DFT results

At the r²SCANh level, Ti<sub>2</sub>PoO<sub>6</sub> (C2, monoclinic) shows an ε<sub>s</sub> of 54.5.
At the r²SCAN+rVV10 level, NiGeS (Pca21) shows a B<sub>0</sub> of 130 GPa.
According to DFT-r2SCAN, LaYO<sub>2</sub>(O<sub>2</sub>) (Cm, monoclinic) has an atomic volume of 14.1 Å³ per atom.
According to DFT-HSE06, CeBiNSe<sub>2</sub> (P4/nmm, tetragonal) has a calculated E<sub>g</sub> (direct) of 1.05 eV.
According to r²SCAN+rVV10 with the gap of HSE06, with independent particles, Bi<sub>3</sub>SbTe<sub>6</sub> (P2<sub>1</sub>/m, monoclinic) has an imaginary refractive index k of the film at 193 nm of 1.45 and an optical constant n of the film at a wavelength of 193 nm of 1.01.
According to DFT-r2SCAN, Cu<sub>6</sub>TiWTe<sub>8</sub> (F-43m, cubic) (carriers: holes, per-atom: 0.1) has a r2SCAN logarithmically averaged phonon energy ħω_log at a doping of 0.1 holes per atom of 11.1 meV.
According to DFT-r2SCAN, YVO4 (I41/amd) (temperature: 300) has a κ<sub>L</sub> along the highest-κ direction at 300 K (r2SCAN, BTE) of 11.47 W m⁻¹ K⁻¹, a direction-averaged phonon thermal conductivity of the isotopically pure crystal at 300 K from the Boltzmann transport equation with r2SCAN of 9.26 W m⁻¹ K⁻¹, a fractional four-phonon contribution to the inverse lifetime of heat-carrying phonons at 300 K from Boltzmann transport theory at the r2SCAN level of 7.8 %, a mean free path above which phonons carry half of the heat at 300 K (Boltzmann transport, r²SCAN) of 23.6 nm, a κ<sub>L</sub> along a at 300 K (BTE, r2SCAN) of 8.14 W m⁻¹ K⁻¹ and a b-axis κ<sub>l</sub> at T = 300 K obtained by solving the BTE with the r²SCAN functional of 8.14 W m⁻¹ K⁻¹. As measured, it has a thermal conductivity of 8.9 W/(m K) (in the basal plane, 295 K, quasi-one-dimensional flash method).
According to DFT-r2SCAN, Ti<sub>4</sub>GeB<sub>4</sub>N (R3m, rhombohedral) has an E<sub>form</sub> of -1.17 eV per atom.
According to DFT-r2SCAN, BaAgInTe2 (R3m) has a magnetic moment per atom of 0.00 Bohr magnetons per atom.
According to a model fitted to full electron-phonon transport (PBEsol, on bands fitted to HSE06's, with spin-orbit coupling), rhombohedral GeTe (carriers: holes) (remark: not converged) has an optimised power factor S²σ for hole doping (directional mean, model calibrated on full matrix elements) of 58 μW/(cm K²).
At the DFT-HSE06 level, Ra<sub>2</sub>TiSi<sub>2</sub>O<sub>8</sub> (P4bm, tetragonal) shows a calculated E<sub>g</sub> (direct) of 5.81 eV and a calculated band gap including spin-orbit coupling of 5.72 eV.
According to DFT-r2SCAN, CuTa<sub>3</sub>O<sub>8</sub> (Ibam, orthorhombic) (temperature: 300) has a κ<sub>L</sub> along c at 300 K (r2SCAN-BTE) of 3.51 W m⁻¹ K⁻¹.
At the DFT-r2SCAN level, the (11-20) surface plane of Be<sub>2</sub>W<sub>3</sub>O<sub>8</sub> (P6<sub>3</sub>mc, hexagonal) shows a surface energy of 1.10 J/m^2.
According to DFT-r2SCAN, YCo<sub>3</sub>O<sub>6</sub> (P2<sub>1</sub>/c, monoclinic) has a magnetic moment per atom of 0.00 Bohr magnetons per atom.
At the Meep, on r²SCAN level, TaNbN<sub>2</sub> (P-6m2, hexagonal) shows a 365 nm extinction ratio as a wire-grid polarizer of 44.9 dB and a pass-axis transmittance of the wire grid at 365 nm of 60 %.
At the DFT-r2SCAN level, LiCa<sub>3</sub>Al<sub>6</sub>O<sub>12</sub> (P6<sub>3</sub>mc, hexagonal) shows an absolute ratio of negative- to positive-Grüneisen mode contributions to thermal expansion at 300 K, calculated with r²SCAN of 70 % and an α<sub>V</sub>/3 at 300 K (r2SCAN, full QHA) of 1.9 10⁻⁶/K.
At the r²SCAN, of the electrons alone, at long wavelengths level, CaMg<sub>5</sub>Ta<sub>2</sub>O<sub>2</sub>N<sub>6</sub> (Imm2, orthorhombic) shows a birefringence magnitude of 0.239 and a refractive index of 2.593.
At the PBEsol+DMFT at 600 K with no U on the anions level, PbFe<sub>2</sub>O<sub>4</sub> (Pnma, orthorhombic) (double counting: following, bands: pbesol, kelvin: 600, wavelength: 633) shows a paramagnetic band gap in the DMFT optical calculation of 1.8 eV, a DMFT reflectance at 633 nm of 22 %, an optical absorption coefficient α at λ = 633 nm (DMFT) of 3.2 per μm, a DMFT absorption onset (α = 5 μm⁻¹) in the insulating state of 2.2 eV and an α<sub>sol</sub> (200 nm insulator film, DMFT) of 32 %.
At the DFT-r2SCAN level, PrFeOS2 (Pbcm) shows an atomic volume of 18.1 Å³ per atom.
According to r²SCANh, PrFeO4 (P21/c) (remark: 4f levels left out) has a calculated E<sub>g</sub> (direct) of 1.51 eV.
At the r²SCAN, intrinsic part, bands filled at 300 K level, BiScSe<sub>2</sub> (R-3m, rhombohedral) shows a collinear spin Hall conductivity from r2SCAN with spins parallel to the spin current of 3 ħ/e S/cm and an intrinsic spin Hall conductivity calculated with r²SCAN of 134 ħ/e S/cm.
At the Boltzmann equation in the hybrid HSE06 level, GaAl<sub>2</sub>N<sub>3</sub> (Cmc2<sub>1</sub>, orthorhombic) (temperature: 300, grain: 20) shows an average lattice thermal conductivity at 300 K from the Boltzmann transport equation (HSE06) of 111.21 W m⁻¹ K⁻¹, a HSE06-BTE phonon thermal conductivity at 300 K, minimised over all directions of 105.14 W m⁻¹ K⁻¹, a κ<sub>ph</sub> anisotropy ratio (max/min, 300 K, HSE06-BTE) of 1.14, a HSE06-BTE average phonon linewidth normalized by frequency at 300 K of 0.28 %, a relative coherence contribution to the lattice thermal conductivity at 300 K (BTE, HSE06) of 0.17 % and a κ<sub>l</sub>,avg (HSE06, T = 300 K, grain size 20 nm) of 12.0 W m⁻¹ K⁻¹.
According to DFT-r2SCAN, MgP<sub>2</sub> (I4<sub>1</sub>22, tetragonal) has a magnetic moment per atom of 0.00 Bohr magnetons per atom.
At the r²SCAN+rVV10 level, BaGa2Te4 (P4/nbm) (temperature: 300) shows a κ<sub>L</sub> along c at 300 K (r2SCAN-BTE) of 2.83 W m⁻¹ K⁻¹.
At the Boltzmann equation in r²SCAN+U level, Cs5NiO4 (Pbca) (temperature: 300) shows a mean fractional linewidth ⟨Γ/ω⟩ at T = 300 K from the r2SCAN+U phonon Boltzmann equation of 8.70 %.
At the r²SCANh level, La<sub>2</sub>GaN<sub>3</sub> (C2/c, monoclinic) shows a calculated energy gap of 2.66 eV.
According to DFT-r2SCAN, MgAlO(BO3) (C2/m) has an atomic volume of 9.3 Å³ per atom. In experiments on MgAlO(BO3) (Pnma), the volume is 8.66 Å³/atom (diffraction).
At the AMSET (on HSE06's bands) level, CaGa<sub>2</sub>Ge<sub>2</sub>As<sub>2</sub> (R-3m, rhombohedral) (wavelength: 850, thickness: 1000, diameter: 20, bias: 1, gap: HSE06, bands: hse06) shows an electron mobility in the photodiode of 467.3 cm² V⁻¹ s⁻¹ and a μ<sub>p</sub> in the photodiode of 1188.0 cm² V⁻¹ s⁻¹.
At the DFT-r2SCAN level, the (100) surface plane of Ca<sub>2</sub>Mg(CO<sub>3</sub>)<sub>3</sub> (Cc, monoclinic) shows a surface energy of 0.81 J/m^2.
According to DFT-r2SCAN, CuAuSiTe<sub>3</sub> (Cc, monoclinic) has a B<sub>0</sub> of 55 GPa.
At the DFT-PBEsol level, Ta3AsSe2 (P-62m) shows a magnetic moment per atom of 0.00 Bohr magnetons per atom.
At the r²SCAN, with independent particles level, Dy<sub>2</sub>Ni<sub>3</sub>P<sub>3</sub>O (P4/nmm, tetragonal) shows an imaginary refractive index k of the film at 193 nm of 1.32 and an optical constant n of the film at a wavelength of 193 nm of 2.24.